DFT results

crystal	symmetry	case	theory	remark	result	measured
TaWCo4	F-43m	-	MACE-MPA-0 (machine-learned potential)	-	formation energy per atom -0.1 eV/atom	-
ordered Mg<sub>0.5</sub>Zn<sub>0.5</sub>SiO<sub>3</sub>	Cm, No. 8	-	optB88-vdW	doubtful	directionally averaged hole effective mass (harmonic mean) 2.101 m_e	-
Cu6Sn5	C2/c	+3% biaxial strain in the (001) plane, other dimensions held	r²SCAN	doubtful	E(ε) − E(0) 20.13 meV per atom	-
intermetallic CoAu<sub>3</sub>	Pm-3m, No. 221	-	GGA-PBE	not the ground state	magnetic moment per atom 0.4 μ_B/atom	-
MgHgSe2	P-4m2	-	GGA-PBEsol	-	cell volume per atom 27 Å³/atom	-
SiGe	P63/mmc	-	rSCAN	-	cell volume per atom 18 Å³/atom	-
palladium iridium platinum germanide Pd<sub>3</sub>IrPt<sub>2</sub>Ge<sub>3</sub>	Pm, No. 6	+3% biaxial strain parallel to (010), zero out-of-plane strain	GGA-PBEsol	-	electronic DOS in a window of about ±0.2 eV centered on the Fermi energy 0.377 states/eV per atom; ⟨σ<sub>∥</sub>⟩ (tension positive) 11.03 GPa	-
KI	Fm-3m	-	WC	-	effective mass of electrons 0.32 m_e	electron mass = 0.54 m_e (rock salt, polaron mass)
intermetallic Ti<sub>3</sub>Ni<sub>3</sub>Al<sub>2</sub>	Pm, No. 6	+1% strain applied along the [001] axis	GGA-PBE	-	computed VBM–CBM gap 0.0 eV	-
ordered WSe<sub>0.5</sub>Te<sub>1.5</sub>	P3m1, No. 156	-	rev-vdW-DF2	-	cell volume per atom 24 Å³/atom	-
gallium selenide GaSe	-	two-dimensional (2D) nanosheet, +1.6% in-plane biaxial strain	GGA-PBE	-	wavenumber of the lowest-lying optical phonon at the Brillouin zone centre (negative if imaginary) 58.15 cm⁻¹	-
bct Sn	I4/mmm, No. 139	-	GGA-PBE	-	Debye temperature (elastic) 130.7 K	Sn (I41/amd): Debye temperature = 200 K (compiled low-temperature limit)
ordered Ga<sub>0.25</sub>Al<sub>0.75</sub>As<sub>0.75</sub>Sb<sub>0.25</sub>	Imm2, No. 44	-	PET-OMat-S (machine-learned potential)	-	Hill shear modulus 35.80 GPa; VRH-averaged elastic modulus E 89.27 GPa; ω<sub>max</sub>(Γ) of the simulation cell 355.1 cm⁻¹; energy relative to the ordered R3m structure 1.852 meV per atom; Poisson's ratio (Voigt–Reuss–Hill average) 0.247; empirically predicted hardness H<sub>V</sub> 5.407 GPa	-
magnesium hafnium boride MgHfB<sub>4</sub>	Pmmm, No. 47	-	SevenNet-0 (machine-learned potential)	-	Hill shear modulus 90.66 GPa; VRH-averaged elastic modulus E 233.6 GPa	-
zirconium tin selenide ZrSnSe<sub>4</sub>	I-4, No. 82	(110) in-plane biaxial strain of +4.5%	GGA-PBEsol	-	E(ε) − E(0) 10.35 meV per atom; ⟨σ<sub>∥</sub>⟩ (tension positive) 1.282 GPa	-
tetragonal BaTiO<sub>3</sub>	P4mm, No. 99	+1% axial strain along [001] at fixed cross-section	TPSS	-	computed minimum direct energy gap 2.588 eV	unstrained BaTiO3 (tetragonal, P4mm): smallest direct gap = 3.05 eV (single crystal, 298 K, from k^2 extrapolation, optical absorption edge)
ordered Sn<sub>0.5</sub>Si<sub>0.5</sub>O<sub>2</sub>	P2, No. 3	(001) in-plane biaxial strain of +2%	GGA-PBE	-	longest center-to-vertex distance in the Si coordination polyhedron 1.653 Å; out-of-plane strain ε<sub>⊥</sub> for the (001) orientation -0.961 %	-
Cd2AsBr	P3m1	-	LDA	doubtful: the cell is unstable against strain in DFT	bulk modulus B 36 GPa	-
lead tin sulfide Pb<sub>4</sub>SnS<sub>5</sub>	Immm, No. 71	-	mBJ	doubtful	directionally averaged hole effective mass (harmonic mean) 0.168 m_e	-
rocksalt BN	-	-	LDA	-	structural energy difference relative to the P63/mmc form 1652 meV per atom	-
B<sub>2</sub>Al<sub>3</sub>N<sub>5</sub>	R3m, No. 160	-	GGA-PBEsol	-	volumetric mass density 3.306 g/cm3; average nearest-neighbor distance 1.689 Å; lattice constant a 2.903 Å; lattice parameter c 35.62 Å; average distance from the B site to its 4 nearest neighbors 1.697 Å	-
vanadium nitride VN	Fm-3m, No. 225	-	GGA-PBEsol	-	D(E<sub>F</sub>) 0.854 states/eV per atom; average Fermi velocity 4.595 10⁵ m/s; Hill shear modulus 178.4 GPa; VRH-averaged elastic modulus E 456.6 GPa; second-order elastic constant C<sub>11</sub> 696.6 GPa; second-order elastic constant C<sub>12</sub> 170.1 GPa	shear modulus = 142 GPa (NaCl type), Young's modulus = 380 GPa (cubic, 298 K); VN (Fm-3m): C11 = 533 GPa (film, line-focus acoustic microscopy), C12 = 135 GPa (film, line-focus acoustic microscopy)
TiFeO3	R3c	+0.5% biaxial strain in the (0001) plane	MACE-MPA-0 (machine-learned potential)	-	E(ε) − E(0) 0.387 meV per atom; ⟨σ<sub>∥</sub>⟩ (tension positive) 1.145 GPa	-
GeZnO2	P4mm	-	r²SCAN	-	computed minimum direct energy gap 2.178 eV	-